Calculated properties

[GFN1-xTB (tight binding)] GeBi2Te4 in R-3m, -1% biaxial strain in the (0001) plane: atomic volume = 28.0 Å³ per atom; vs observed: unstrained GeBi2Te4 (R-3m): volume = 29.61 Å³/atom (diffraction)
[DFT-PBEsol] RuCo6Ni in Pm: atomic volume = 10.8 Å³ per atom
[PET-OMat-S (machine-learned potential)] TaSbS8 in P422: atomic volume = 21.7 Å³ per atom
[DFT (r2SCAN)] Hf5C2N3 in R-3m: atomic volume = 11.9 Å³ per atom
[DFT-PBE] InAlAsSb in P3m1: atomic volume = 29.9 Å³ per atom
[DFT (r2SCAN)] V10Sn3Si3 in P-62m: atomic volume = 15.0 Å³ per atom
[DFT-PBEsol] ThOs2Ge2 in I4/mmm: atomic volume = 18.0 Å³ per atom
[PBE+D3] InGaN2 in P3m1: atomic volume = 13.9 Å³ per atom
[DFT-PBE] YSc2N3 in Immm, at 2 GPa: atomic volume = 12.5 Å³ per atom
[DFT (r2SCAN)] lutetium niobate in P2/c, +0.75% equibiaxial strain in (001): atomic volume = 11.9 Å³ per atom
[DFT-PBEsol] Hf3Nb2N5 in R-3m: atomic volume = 11.0 Å³ per atom
[PET-OMAD-S (machine-learned potential)] Pt2ZnSn in F-43m, at 8 GPa: atomic volume = 15.5 Å³ per atom
[DFT-PBEsol] CaZn3O4 in Fmm2, I-4 ordered phase (remark: doubtful: it relaxed to a cell whose proportions differ from the given one's by over 8%): atomic volume = 13.0 Å³ per atom
[DFT-PBEsol] scandium tantalate in P-4m2, at 4 GPa: atomic volume = 10.2 Å³ per atom
[GFN1-xTB (tight binding)] germanium carbide in P3m1, -4.5% equibiaxial strain in (0001): atomic volume = 11.6 Å³ per atom
[DFT-PBEsol] Ti2TaCo6Al3 in Pmm2, +1% equibiaxial strain in (001): atomic volume = 12.5 Å³ per atom
[r2SCAN+rVV10] AsSbSTe2 in R3m: atomic volume = 27.7 Å³ per atom
[DFT-PBE] h-magnesium oxide in P63/mmc, +2.25% uniaxial strain parallel to [0001]: atomic volume = 11.5 Å³ per atom; vs observed: unstrained MgO (Fm-3m): volume = 9.33 Å³/atom (298 K, diffraction)
[PBE+D3(BJ)] WMoS2Se2 in P3m1, +1% equibiaxial strain in (0001): atomic volume = 18.8 Å³ per atom
[DFT-PBEsol] seifertite (silica) in Pbcn: atomic volume = 7.7 Å³ per atom; vs observed: SiO2 (P3221): volume = 12.56 Å³/atom (298 K, diffraction)
[DFT (r2SCAN)] BaSrHf2O6 in P4/mmm, +1% uniaxial strain parallel to [110]: atomic volume = 14.2 Å³ per atom
[DFT-PBEsol] Ge4Si in Imma, -1.5% equibiaxial strain in (001): atomic volume = 21.7 Å³ per atom
[DFT-PBEsol] SnSi5 in I-4m2: atomic volume = 22.1 Å³ per atom
[SevenNet-0 (machine-learned potential)] SrFe2ZrO6 in P4/mmm, at 3 GPa: atomic volume = 11.4 Å³ per atom